F5 Nb1 O1 Tl2 in I4mm, No. 107 by r²SCAN+rVV10 => heat of formation -2.7 eV per atom
KCrTe2 in Fd-3m, transition: Curie by r²SCAN fit to orders => Weiss constant from a fit to ordered spin states 594 K, magnon bandwidth from energy mapping 145 meV, Dsw (energy-mapping method) 282 meV Å²
ScZr3As4 in P4/mmm by PBEsol, quasi-harmonic to first order => PBEsol coefficient of linear thermal expansion (CLTE) at 300 K, averaged over the three axes 9.6 ppm/°C, PBEsol mean coefficient of linear thermal expansion (CLTE) between 300 and 1000 K 10.2 ppm/°C, GGA-PBEsol mean Grüneisen coefficient at 300 K 1.71
NbOF3 in C2 by r²SCAN+rVV10 => net magnetization 0.0 μB/atom
Na3InBr6 in P-31c by HSE06 => calculated direct gap Eg^dir 4.12 eV
TiTa3C4 in I4/mmm by r2SCAN => D_calc 12.19 g/cc, E_compound − E_competing phases 0 meV atom⁻¹, cohesion energy 8.19 eV per atom, density of states at the Fermi level 0.30 per eV per atom
Rb1 S2 Sc1 in R-3m, No. 166 by DD-r²SCANH with spin-orbit coupling => Eg^dir − Eg (DD-r2SCANH) 0.94 eV
Ac1 B1 C2 N2 in P-1, No. 2 by r2SCAN => net magnetization 0.0 μB/atom
Ag2 Cs2 F9 in C2/m, No. 12 by r2SCAN => D_calc 4.15 g/cc, E_compound − E_competing phases 66 meV atom⁻¹, cohesion energy 2.90 eV per atom
rocksalt ScC by r2SCAN => heat of formation -0.3 eV per atom
YbScAs in P-62m, no spin by r2SCAN => heat of formation -1.0 eV per atom
Al1 Cu1 Mn1 Zn1 in F-43m, No. 216 by r2SCAN => D_calc 6.46 g/cc, cohesion energy 3.20 eV per atom, density of states at the Fermi level 0.301 per eV per atom
Ge4 Pd4 Tm3 in Immm, No. 71 by r2SCAN => volume 18 A^3/atom [experimental value: volume = 18.25 Å³/atom (diffraction)]
Bi1 Cl1 O2 Sr1 in Cmcm, No. 63 by HSE06 => calculated direct gap Eg^dir 4.64 eV [experimental value: band gap = 3.5 eV (powder)]
C1 Co17 Y2 in C2/m, No. 12 by r2SCAN => volume 12 A^3/atom
Ag3 F8 in P2₁/c, No. 14 by r2SCAN => volume 14 A^3/atom [experimental value: volume = 13.71 Å³/atom (diffraction)]
As2 Be3 in P-4m2, No. 115 by PBE => net magnetization 0.0 μB/atom
In1 S2 Tl1 in I-42d, No. 122 by HSE06 with spin-orbit coupling => calculated band gap 2.6 eV [experimental value: In1 S2 Tl1 (monoclinic layered, C2/c): band gap = 2.23 eV (300 K, optical measurements)]
Ir1 Re1 V1 in Pnma, No. 62 by r2SCAN => net magnetization 0.0 μB/atom
Cr3 K1 S5 in C2/m, No. 12 by PBE => D_calc 3.44 g/cc, E_compound − E_competing phases -9 meV atom⁻¹, cohesion energy 4.04 eV per atom
Mn3 N1 Ni1 in P4/nmm, No. 129 by HSE06 => calculated band gap 0.0 eV
Ca1 Mn1 Pb1 in P-62m, No. 189 by r2SCAN => maximum local magnetic moment 4.38 μ_B, μ0M 0.00 T, spin polarization ratio at the Fermi energy (absolute value) 0.0 %, ferromagnetic stabilization energy relative to the lowest competing magnetic order -95 meV per magnetic atom
B3 O6 Y1 in Cc, No. 9 by r2SCAN => net magnetization 0.0 μB/atom
Ba2BiTaN2 in P21/m, no spin by r²SCAN+rVV10 => volume 26 A^3/atom
Al1 F4 H1 Rb2 in P4/mmm, No. 123 by HSE06 => calculated direct gap Eg^dir 7.26 eV
Zr3Ni2AuAl3 in P-62m by r2SCAN => net magnetization 0.0 μB/atom
Mo1 O6 Te1 Zn1 in P2₁2₁2, No. 18 by HSE06 => calculated band gap 4.1 eV
Cs2NiAlO4 in I-4 by r²SCAN+U => D_calc 4.98 g/cc, E_compound − E_competing phases 89 meV atom⁻¹
B1 C1 Sc1 in P6₃/mmc, No. 194 by r2SCAN => thermal pressure coefficient at 300 K (r2SCAN) 3.86 MPa/K
B1 F4 K1 in F-43m, No. 216 by PBE => volume 17 A^3/atom [experimental value: B1 F4 K1 (Pnma): volume = 13.97 Å³/atom (diffraction)]
Cu2CoAlS4 in P-4m2 by r2SCAN => heat of formation -0.7 eV per atom
Al6 Ce1 Li3 in P6/mmm, No. 191 by PBE => maximum local magnetic moment 0.76 μ_B, μ0M 0.00 T, spin polarization ratio at the Fermi energy (absolute value) 0.0 %, ferromagnetic stabilization energy relative to the lowest competing magnetic order -1 meV per magnetic atom